Calculated properties

* Rh4SiAs3 in Pm, #6: r²SCAN formation energy -0.62 eV atom⁻¹
* L12 Pt3Nd (111) surface: RPA, on RPBE's structures H adsorption energy (RPA) -0.76 eV, CO adsorption energy (RPA) -1.61 eV, E_ads(H) − E_ads(CO) (RPA) 0.84 eV
* RuTa4 (310) surface in I4/m, #87: r²SCAN (remark: on (310), with the saddle 0.55 eV below the gas) H2O dissociation barrier starting from the gas-phase molecule at the r2SCAN level 0.00 eV
* RhFeLaSi2 in P4/nmm, #129: r²SCAN bulk modulus B0 117 GPa
* Hg3TeS2 in Cc, #9: HSE computed direct band gap 0.09 eV, crystallographic density Dx 7.62 g/cc, decomposition energy ΔEd (compound minus competing phases) 20 meV per atom
* Zr5Rh2In4 in Pbam, (170) surface: r²SCAN surface energy per unit area 1.74 J m-2
* 2H-TaS2 in P63/mmc: r2SCAN+D4 (remark: the magnetic order is undecided) magnetic moment per atom 0.24 μ_B/atom
* CuSc2Sb4 in P-4m2, #115: r²SCAN crystallographic density Dx 6.57 g/cc, decomposition energy ΔEd (compound minus competing phases) 71 meV per atom, cohesive energy 3.73 eV atom⁻¹, DOS at the Fermi level 0.37 per eV per atom
* HfMgBr6 in R-3, #148: r2SCAN+rVV10 formation energy -1.57 eV atom⁻¹
* Al2ZnTe4 (001) surface in I-42m, #121: r2SCAN+rVV10 (remark: may be polar) surface energy per unit area 0.68 J m-2
* CoNiSi4 in R-3m: RPBE adsorption energy of atomic hydrogen at the GGA-RPBE level -0.18 eV
* Ca5Si2N6 in C2/m: r²SCAN computed Eg 2.90 eV
* InCd2AgS4 in Pmn2_1, #31: HSE magnetic moment per atom 0.00 μ_B/atom
* In7Ni3 in Im-3m, #229: r²SCAN formation energy -0.18 eV atom⁻¹ [lab value: formation enthalpy -176.9 kJ/mol (298.15 K, experimental value quoted from Schmid)]
* Al2ErSi2 in P-3m1, #164: r²SCAN formation energy -0.40 eV atom⁻¹
* HfCs4Se4 in I-42m, #121: r2SCAN+rVV10 bulk modulus B0 18 GPa
* Cu3Ca2O5 (111) surface in Cmmm, #65: r2SCAN+rVV10 surface energy per unit area 1.27 J m-2
* BiCsSiS4 in P2_1/c, #14: G0W0 with spin-orbit coupling computed Eg 3.20 eV
* Ca3SrO4 in Pm-3m, #221, Mg_{i} defect: r2SCAN, against HSE06's band edges energy separation between the deepest defect level and the nearest band edge 0.18 eV
* Bi4GaIn3 in P-43m, #215: r2SCAN+rVV10 formation energy 0.06 eV atom⁻¹
* CuPt-ordered Ga2AsP: HSE computed direct band gap 1.86 eV, computed Eg (with SOC) 1.76 eV [lab value: GaP0.5As0.5 (alloy, F-43m): smallest direct gap 2.04 eV (polycrystal, 1e+17 carriers per cm³, 300 K, electroreflectance), band gap 2.05 eV]
* Na2ZnNb(PO4)3 in Cc, (11-1) surface: r²SCAN surface energy per unit area 0.65 J m-2
* Al5Co in I4/mcm, #140, N_{i} defect: r²SCAN binding energy for single-N insertion 1.42 eV, relaxation volume of one N interstitial 1.8 Å3, change in total cell magnetisation on addition of one nitrogen atom 0.00 μB
* Ti7GeV16O56 in R-3, #148: r²SCAN mean atomic volume 15.3 Å³ per atom